Formula & Symmetry & Case & Method & Remark & Result & experiment \\
\hline
triclinic Ca1 Ge2 O5 & P-1 & - & rigid-ion Morse (force field) & doubtful & atomic volume 11.8 Å^3/atom & volume = 11.35 Å³/atom (diffraction) \\
tetragonal Al4 Ga1 N2 P3 & I-4m2 & - & HSE06 hybrid DFT & - & optical absorption threshold at 10 per micron 3.632 eV; reflectance at 589 nm 23.57 %; refractive index n (λ = 589 nm) 2.877; k at 589 nm 0.161; refractive index n (λ = 193 nm) 2.740; k at 193 nm 2.548 & - \\
rock-salt YN & Fm-3m & -0.5% biaxial strain in the (111) plane & WC & doubtful: the gap is so narrow that the bands may be crossed or inverted & calculated minimum direct energy gap 0.437 eV & unstrained YN (Fm-3m): smallest direct gap = 1.45 eV (powder, optical absorption edge) \\
NbFeSb & P63mc & on the lattice of HfFeSb & r2SCAN meta-GGA & doubtful: the gap is so narrow that the bands may be crossed or inverted & calculated bandgap energy 0.13 eV & unstrained NbFeSb (F-43m): band gap = 0.41 eV (room-temperature FTIR reflectance) \\
orthorhombic Ni1 S3 Y1 & Pnma & (001) plane strained biaxially by -3%, remaining dimensions unchanged & DFT (PBEsol) & - & density of states within about 0.4 eV of the Fermi energy 0.456 states/eV per atom; E(ε) − E(0) 25.86 meV/atom; average in-plane normal stress (+ tensile, − compressive) -8.613 GPa & - \\
Ni8Al2P & Immm & +2.4% uniaxial strain along [100] & TM & - & density of states within about 0.4 eV of the Fermi energy 0.762 states/eV per atom & - \\
triclinic Ni13 Pd2 & P-1 & in the Pd2Cu13 lattice & r2SCAN meta-GGA & - & mean nearest-neighbour distance 2.491 angstrom; average of the 12 shortest interatomic distances from the Ni site 2.561 angstrom & - \\
tetragonal Au1 Ca2 Mg1 N1 & P4/mmm & - & SevenNet-l3i5 (machine-learned potential) & without LO-TO splitting & top zone-centre optical mode 568 cm⁻¹ & - \\
monoclinic Ga1 Pd2 S3 & Cm & - & r2SCAN meta-GGA & - & formation enthalpy -0.51 eV atom⁻¹ & - \\
MnAl12 & Im-3 & at 10 GPa & r2SCAN meta-GGA & - & density of states within about 0.4 eV of the Fermi energy 0.233 states/eV per atom & - \\
orthorhombic Cl1 H1 & Pnma & - & HSE06+D3 & - & a 5.300 angstrom; unit cell dimension c 5.119 angstrom; mass density 1.460 g/cm^3; mean nearest-neighbour distance 1.292 angstrom; shortest center-to-vertex distance in the Cl coordination polyhedron 1.292 angstrom; first-shell Cl bond distance (max.) 1.292 angstrom & Cl1 H1 (cubic, Fm-3m): density = 1.469 g/cm³ (107 K) \\
Ag1 F1 & - & atomically thin sheet & DFT (PBEsol) & - & mean nearest-neighbour distance 2.356 angstrom; geometric thickness (center to center of the outermost atoms) 3.564 angstrom; a 3.123 angstrom; average of the 5 shortest interatomic distances from the Ag site 2.433 angstrom & - \\
orthorhombic Co1 Mo5 Ti2 & Pmmm & +3% uniaxial deformation along [100] & PET-OMat-S (machine-learned potential) & - & atomic volume 15.3 Å^3/atom & - \\
triclinic Cu1 O6 Ta1 V1 & P-1 & ordered, space group P-1, 33% unlike pairs & PET-OMat-S (machine-learned potential) & not the ground state & E − E(P1 ordering) -6.868 meV/atom & - \\
tetragonal Al1 Cd3 Ni4 & I4/mmm & - & r2SCAN meta-GGA & - & formation enthalpy -0.07 eV atom⁻¹ & - \\
hexagonal Mg1 Se2 & P63/mmc & - & r2SCAN meta-GGA & doubtful: it includes the strain energy of another functional's geometry & formation enthalpy -0.36 eV atom⁻¹ & - \\
W2Ru5Ni & Amm2 & - & HSE06 hybrid DFT & - & atomic volume 13.5 Å^3/atom & - \\
SbAs3S4Te2 & Cm & - & DFT (PBEsol) & - & atomic volume 28.3 Å^3/atom & - \\
Na2Ba2UO2S4 & P-1 & +1.5% biaxial strain in the (001) plane & HSE06 hybrid DFT & - & calculated bandgap energy 2.62 eV & - \\
36H-SiC & P3m1 & - & Tersoff (force field) & - & atomic volume 10.1 Å^3/atom & volume = 10.33 Å³/atom (diffraction) \\
monoclinic Cd1 I3 Li1 & C2/m & - & rev-vdW-DF2 & - & conduction-band effective mass 0.33 m_e & - \\
tetragonal O6 Pb1 Sn2 Sr1 & I-42m & under biaxial strain of -1.5% in the (100) plane & HSE06 hybrid DFT & - & unit cell dimension c 8.112 angstrom; mass density 7.969 g/cm^3; mean nearest-neighbour distance 2.147 angstrom; shortest center-to-vertex distance in the Sn coordination polyhedron 2.028 angstrom; first-shell Sn bond distance (max.) 2.052 angstrom; out-of-plane strain ε_⊥ for the (100) orientation 1.252 % & - \\
orthorhombic Al1 Co4 Mn3 & Cmmm & under biaxial strain of +0.75% in the (001) plane & DFT (PBEsol) & - & density of states within about 0.2 eV of the Fermi energy 0.614 states/eV per atom; spin polarisation of the electronic states near the Fermi level 87.82 %; maximum atom-resolved spin moment 2.696 μB; E(ε) − E(0) 1.224 meV/atom; average in-plane normal stress (+ tensile, − compressive) 2.316 GPa & - \\
orthorhombic Al3 Cu2 Hf1 Ni1 Sc2 & Amm2 & under biaxial strain of +2.4% in the (001) plane & DFT (PBEsol) & - & atomic volume 16.3 Å^3/atom & - \\